Compound & Space group & Theory & Remark & Result & experimental value \\
\hline
Ru4PrP12 & Im-3 & revPBE+D3 & - & formation energy -0.80 eV/atom & - \\
γ-Ag2WO4 & Fd-3m & revPBE+D3 & D3 may have made this false & volume 14.9 Å³/atom & - \\
PtTe & R-3m & OFR2 & - & lattice constant a 3.954 Å; lattice constant c 20.267 Å & a = 3.958, c = 19.819 Å (295 K, powder X-ray diffraction) \\
cementite (Fe3C) & Pnma & MS2 & - & formation energy 0.15 eV/atom & formation enthalpy = 5.8 kcal/mol (α, 298 K) \\